DFT results

- cubic Zr6In2N(111) surface in Fm-3m, 5.1 Å film: r²SCAN mean distance to the nearest neighbour 2.420 Å, distance between the film's outermost nuclei 2.754 Å, shortest distance between two atoms 2.202 Å
- NpAs in Fm-3m: PBEsol+SOC density of states within about 0.2 eV of the Fermi level 2.756 states/eV per atom, largest spin moment on one atom 3.119 μB, largest orbital moment on one atom, in size 3.681 μB; vs lab value: ordered moment = 2.5 μB (for Np)
- Ti3TaAl2C2 in P3m1, (11-20) surface, 7.6 Å film: r²SCAN work function 3.29 eV
- cubic Mg6SiCTe2 in Fm-3m: GGA-PBEsol energy of formation -0.26 eV/atom
- TaMoS2Se2, P substituting for S (next to 2 Mo and 1 Ta) in a sheet, 1 in 12: r²SCAN density of states within about 0.4 eV of the Fermi level 0.388 states/eV per atom
- CuBiS2 in R-3m, (11-20) surface, 10.4 Å film: GGA-PBEsol ionization energy 4.86 eV
- trigonal Hf3Zr2S6Se4 in P3m1, neutral vacancy on the Zr sublattice (V_{Zr}) (next to 6 S), 45-atom cell, from the pure elements: r2SCAN+D3(BJ) defect formation energy 7.79 eV
- tetragonal Nb2CrRuN2 in P4mm: MACE-MPA-0 (machine-learned potential) shear modulus (Hill average) 86.00 GPa, Young's modulus (Hill average) 230.4 GPa, elastic constant C11 351.0 GPa, elastic constant C12 237.7 GPa, elastic constant C13 152.8 GPa, elastic constant C33 371.1 GPa
- orthorhombic Co3NiCu3(010) surface in Imm2, 8.7 Å film: BEEF-vdW density of states within about 0.2 eV of the Fermi level 0.880 states/eV per atom, spin polarisation near the Fermi level -63.08 %, largest spin moment on one atom 1.829 μB
- SnAu2InBi in P3m1: PET-MAD-S 1.6 (machine-learned potential) volume 27.9 Å³/atom
- tetragonal RhSn4(001) surface in I41/acd, 11.6 Å film: HSE calculated band gap 0.00 eV
- SrLaO4 in Cm, (010) surface, 8.1 Å film: HSE (remark: doubtful) calculated band gap 0.25 eV
- hexagonal Ti6CuTeSe in P-6: HSE density of states within about 0.4 eV of the Fermi level 0.440 states/eV per atom, energy of mixing from Ti6CuTe2 and Ti6CuSe2 in the P-62m structure 4.937 meV/atom
- orthorhombic NbFeGe(100) surface in Pnma, 12.5 Å film: r²SCAN mean distance to the nearest neighbour 2.406 Å, distance between the film's outermost nuclei 12.64 Å, shortest distance between two atoms 2.275 Å
- tetragonal Ba2CdH6 in I4/mmm, neutral vacancy on the H sublattice (V_{H}) (2-fold site), 36-atom cell: GGA-PBEsol calculated gap between filled and empty levels 0.000 eV
- tetragonal K2CdSiTe4 in I-42m: revTPSS mean electron mass 0.37 m_e
- hexagonal Ti4GaC2S in P-6m2, Ge substituting for Ga (Ge_{Ga}), 1 in 4: r²SCAN substitution energy -0.32 eV
- cubic TiNb2Mo in F-43m: GGA-PBEsol calculated band gap 0.00 eV
- V5Mo2, (100) thin film, about 9 Å thick ({332} on the underlying cubic axes), with Ta for the outermost V: MS-PBEl work function 3.47 eV
- trigonal Pt2AuAg3 in P-3m1: GGA-PBEsol bulk modulus 181 GPa
- BaSr2TaN3 in Amm2: GGA-PBEsol energy of mixing from Sr3TaN3 and Ba3TaN3 in the Cmcm structure 19.55 meV/atom
- Fe2Sn13 in P-1, (001) surface, 15.7 Å film: r²SCAN (remark: doubtful: it includes the strain energy of another functional's geometry) surface energy 0.59 J/m2
- tetragonal CoCu7 in I4/mmm, neutral Co antisite on the Cu site (Co_{Cu}) (site 3 of 3), 32-atom cell, Cu-rich: GGA-PBEsol (remark: doubtful) defect formation energy -0.34 eV
- Hf3IrAl3Si2 in P-62m, (10-10) surface, 5.7 Å film: HSE calculated band gap 0.00 eV